DFT results

NaMgHBr2 (Pmmm), at 5 GPa / PBE / V/N: 19 A^3/atom
Zn4Sn2SiGeO12 (R3, rhombohedral), under an applied pressure of 5 GPa / SevenNet-0 (machine-learned potential) / V/N: 10 A^3/atom
LaBiFe2O6 (R3, rhombohedral) / CHGNet 0.3.0 (machine-learned potential) / V/N: 13 A^3/atom
Ga3AlP2Sb2 (Pmm2, orthorhombic) / PET-OMat-S (machine-learned potential) / V/N: 25 A^3/atom
CdHgPCl (Pmm2), +2.4% biaxial strain in the (010) plane / MACE-MPA-0 (machine-learned potential) / V/N: 31 A^3/atom
alpha-LiSiNO, uniaxial strain ε = -3.6% along [010] / r2SCAN+D3(BJ)-ATM / V/N: 9 A^3/atom
V6As5P (P-62m, hexagonal), under an applied pressure of 1.5 GPa / PBEsol / V/N: 14 A^3/atom
Hg3Bi2S2Cl8 (C2/m, monoclinic) / r2SCAN+D3(BJ) / V/N: 27 A^3/atom; vs experiment: volume 26.40 Å³/atom (293 K, diffraction)
fcc Au / r2SCAN+D3(BJ) / V/N: 18 A^3/atom; vs experiment: volume 16.96 Å³/atom (diffraction)
GaAlP2 (P3m1), P3m1 order with 25% unlike pairs / PBE / V/N: 21 A^3/atom
Pb3Se2Te (P-6m2, hexagonal) / PBEsol / V/N: 37 A^3/atom
HfSnP2Br2 (Pm, monoclinic) / PBE+D3(BJ) / V/N: 25 A^3/atom
Be2SnSiN4 (Aem2) / SevenNet-0+D3(BJ) (machine-learned potential) / V/N: 10 A^3/atom
InGaNAs (R3m, rhombohedral) / PBE / V/N: 20 A^3/atom
Cu3ZnO4 (Cmmm, orthorhombic) / PBE (remark: doubtful) / V/N: 10 A^3/atom
BiSbTe3 (R3m, rhombohedral), R3m-type order, 50% pairs of dissimilar atoms / PET-OMat-S+D3(BJ) (machine-learned potential) / V/N: 33 A^3/atom
NbVO4 (Cmmm, orthorhombic) / PET-OMat-S (machine-learned potential) / V/N: 12 A^3/atom
YMg3Si2 (P6/mmm, hexagonal), under an applied pressure of 1 GPa / PBEsol / V/N: 20 A^3/atom
ordered Si0.5Ge0.5 (Pmna, orthorhombic) / PW91 / V/N: 22 A^3/atom
HfSn3S8 (R-3m, rhombohedral) / PBE / V/N: 24 A^3/atom
CsW3Cl9 (P-3, trigonal), (0001) in-plane biaxial strain of +0.8% / PET-MAD-S 1.6 (machine-learned potential) / V/N: 26 A^3/atom
sylvanite AuAgTe4, uniaxial strain ε = -0.75% along [010] / r2SCAN / V/N: 29 A^3/atom; vs experiment: unstrained AuAgTe4 (P2/c): volume 27.81 Å³/atom (diffraction)
CuBiO2 (Immm, orthorhombic), (010) in-plane biaxial strain of -0.75% / PBEsol / V/N: 16 A^3/atom
ordered InP0.5As0.5 (R3m, rhombohedral) / WC / V/N: 27 A^3/atom